Simulation summary

We ran DFT (PBEsol) on tetragonal Pd3Co3Mg2C2 in P-4m2, no. 115 (using the Mg2Co3Ni3C2 cell parameters) and found that its nearest-neighbor distance averaged over all atoms is 2.003 angstrom and its avg. NN distance at the Pd site (2 neighbors) is 1.903 angstrom.

We ran MACE-MPA-0 (machine-learned potential) on VTaCSi in R3m and found that its cell volume per atom is 13 Å³ per atom.

When In2Al2As2SbP in P1 (P1 order with 56% unlike pairs) is calculated with LAK (remark: doubtful: it includes the strain energy of another functional's geometry), the total-energy difference E − E(ordered Pm) is -1.855 meV atom⁻¹.

We ran DFT (LDA) on YInGa2O6 in P-3m1 and found that its direction-averaged hole mass mh (harmonic mean) is 1.896 m_0.

When trigonal Sn4C3Ge in P3m1, no. 156 ((11-20) plane strained biaxially by +0.75%) is calculated with DFT (PBEsol), the lattice strain perpendicular to the (11-20) planes is -0.553 %.

We ran DFT (PBE) on YAlPAs in R3m (remark: without LO-TO splitting) and found that its top zone-centre optical mode is 341 1/cm.

We ran DFT (r2SCAN) on rhombohedral ordered Ga0.5Al1.5O3 in R3, no. 146 ((0001) plane strained biaxially by +1.5%) and found that its computed electronic band gap is 5.4 eV. Experiment gives Ga0.5Al1.5O3 (alloy, R-3c) a band gap of 7.88 eV (film, XPS energy-loss onset).

When orthorhombic Cu5IrWTi3 in Amm2, no. 38 (at p = 4 GPa) is calculated with PET-MAD-S 1.6 (machine-learned potential), the cell volume per atom is 13 Å³ per atom.

When monoclinic Sn2Ge3Si7 in Cm, no. 8 (under uniaxial strain of +3% in the [001] direction) is calculated with DFT (r2SCAN), the cell volume per atom is 23 Å³ per atom.

We ran DFT (PBE) on tetragonal ordered PbHf0.5Ti0.5O3 in P4/mmm, no. 123 and found that its direction-averaged hole mass mh (harmonic mean) is 0.470 m_0.

We ran rigid-ion Morse (force field) on rhombohedral TiMg2GeO6 in R3, no. 146 and found that its C44 is 59.91 GPa, its Voigt-Reuss-Hill Poisson ratio ν_VRH is 0.292, its polycrystalline P-wave velocity is 8.191 km/s, its polycrystalline shear wave velocity is 4.437 km/s and its Debye characteristic temperature from elastic data is 678.8 K.

We ran MACE-MPA-0 (machine-learned potential) on tetragonal Ir2CoRuSi8 in P4mm, no. 99 and found that its lowest zone-centre optic mode frequency (negative when imaginary) is 71.93 1/cm.

When Sn2S3Se in P3m1 (+1% biaxial strain in the (0001) plane) is calculated with PBE+D3(BJ), the E_strain is 1.784 meV atom⁻¹ and the avg. in-plane stress (+ = tension) is 1.330 GPa.

When rock-salt NaF in Fm-3m (-2% biaxial strain in the (111) plane) is calculated with DFT (PBE), the lattice parameter along the a axis is 4.656 angstrom, the ρ is 2.766 g/cm^3, the nearest-neighbor distance averaged over all atoms is 2.328 angstrom, the shortest Na–neighbor distance in the first coordination shell is 2.328 angstrom, the maximum first-shell Na–neighbour separation r_max is 2.328 angstrom and the lattice strain perpendicular to the (111) planes is 1.364 %. In the lab, unstrained NaF (NaCl type, Fm-3m) shows a = 4.632 Å (298 K). In the lab, unstrained NaF (villiaumite, Fm-3m) shows a density of 2.78 g/cm³.

We ran revPBE on rhombohedral ordered Au3Ga0.5Al0.5F6 in R-3m, no. 166 (remark: doubtful: it includes the strain energy of another functional's geometry) and found that its E_form is -1.2 eV atom⁻¹.

When LiGa3 in Pm-3m is calculated with DFT (r2SCAN), the DOS within ~0.2 eV of EF is 0.314 states/eV per atom, the isotropic shear modulus μ (Hill approximation) is 25.33 GPa, the Young's modulus (Voigt–Reuss–Hill average) is 66.21 GPa, the C11 is 102.4 GPa, the C12 is 34.46 GPa and the C44 is 20.79 GPa.